Calculated properties

Compound	Space group	Case	Method	Volume [Å³/atom]	lab value
CuIn2AsS2	I-4m2, #119	-	DFT (PBE)	24	-
rock-salt BaO	Fm-3m, #225	external pressure of 1 GPa	DFT-LDA	20	-
MgTiO3	P4mm, #99	-	MACE-MPA-0 (machine-learned potential)	13	MgTiO3 (R-3): volume = 10.25 Å³/atom (diffraction)
HfTiO4	C2	+2% biaxial strain in the (001) plane	PET-OMat-S (machine-learned potential)	13	-
ordered ZnS0.8Se0.2	I-4m2, #119	-	DFT (PBEsol)	20	-
ordered K0.5Na0.5H2N	Pm, #6	external pressure of 1.5 GPa	DFT (PBE)	12	-
ScNbO4	P-4m2, #115	external pressure of 12 GPa	DFT (PBEsol)	10	-
ordered In0.75Ga0.25P	Amm2, #38	under biaxial strain of -1.5% in the (001) plane	DFT-LDA	23	-
AlAs	-	under biaxial strain of -1.5% in the (110) plane	GFN1-xTB (tight binding)	21	unstrained AlAs (F-43m): volume = 22.67 Å³/atom (diffraction)
Mg3B2O6	Pnnm	-4.5% biaxial strain in the (010) plane	DFT (PBEsol)	9	unstrained Mg3B2O6 (Pnnm): volume = 9.29 Å³/atom (diffraction)
NaMoSO	R3m, #160	under biaxial strain of +2% in the (0001) plane	DFT (PBEsol)	14	-
Se	C2/m, #12	external pressure of 3 GPa	DFT (PBEsol)	21	Se (P21/c) at ambient pressure: volume = 29.81 Å³/atom (299 K, diffraction)
FeNiB	Ima2, #46	under biaxial strain of +3.6% in the (001) plane	PET-OMat-S (machine-learned potential)	9	-
ordered Hf0.5Zr0.5GeO4	P2, #3	under biaxial strain of +0.5% in the (100) plane	DFT (r2SCAN)	12	-
RuRhAl2	P4/mmm, #123	-	PET-OMat-S (machine-learned potential)	13	-
LiAuTe	Fddd, #70	+1.5% strain applied along the [010] axis	PET-OMAD-S (machine-learned potential)	26	-